Computed values

W3Rh [Immm] was studied in DFT (PBEsol), where its ν_VRH equals 0.399, its longitudinal wave velocity of the polycrystalline aggregate equals 4.715 km s⁻¹, its shear sound speed (polycrystalline) equals 1.932 km s⁻¹ and its Debye temperature derived from elastic moduli equals 262.4 K. Within DFT (PBEsol), K2PtCl6-type rubidium hexachlorotitanate(IV) is found to have an ε(0) of 8. Y3Te2Se [P-3m1, #164] was studied in HSE06 hybrid DFT, where its formation enthalpy equals -1.7 eV per atom. Within PET-OMat-S+D3(BJ) (machine-learned potential), LuTi2TaO8 [I-4m2] is found to have a stiffness matrix element C44 of 28.67 GPa, a ν_VRH of 0.376, a longitudinal wave velocity of the polycrystalline aggregate of 6.381 km s⁻¹, a shear sound speed (polycrystalline) of 2.847 km s⁻¹ and a Debye temperature derived from elastic moduli of 415.1 K. Within DFT (PBEsol), LuAlTa2O8 [P2/m] is found to have a calculated bandgap of 2.3 eV. NbRhNi2 [P4/mmm, #123] was studied in HSE06 hybrid DFT, where its bulk modulus equals 247 GPa. Within HSE06 hybrid DFT, Ba2CdB2O6 [C2/m] (+3% uniaxial strain along [010], other dimensions held) is found to have a calculated minimum vertical band gap of 4.952 eV. SrLaPS [R3m, #160] was studied in HSE06 hybrid DFT, where its calculated minimum vertical band gap equals 1.778 eV. Experiment gives unstrained Fe3Sn (P63/mmc) a volume of 13.98 Å³/atom (diffraction). D019 Fe3Sn [P63/mmc] (+2.4% biaxial strain in the (0001) plane) was studied in HSE12s (remark: doubtful: the cells may be in different spin or electronic states, so their differences needn't come from the stated change), where its V/N equals 16 Å³/atom. Within rSCAN, PtIr2Cu3 [P-6m2, #187] is found to have a density of electronic states g(E) within roughly 0.2 eV on either side of the Fermi level of 1.020 states/eV per atom. Hf2SbAsBi2 [P4mm, #99] was studied in HSE06 hybrid DFT, where its calculated bandgap equals 0.0 eV. Within optB88-vdW, MgZn7S7Se [P3m1, #156] is found to have a calculated minimum vertical band gap of 1.913 eV. CdInBiTe [R3m, #160] was studied in HSE06 hybrid DFT, where its calculated bandgap equals 0.0 eV. TaMoS4 [P1, #1] was studied in rVV10, where its V/N equals 19 Å³/atom. Within HSE06 hybrid DFT, Y2GaSb4 [P-4m2, #115] is found to have a V/N of 27 Å³/atom. Within BEEF-vdW, Ga3Al2BAs6 [P3m1, #156] (remark: doubtful: the smearing may have much effect on the result; without LO-TO splitting) is found to have a top zone-centre optical mode of 598 1/cm.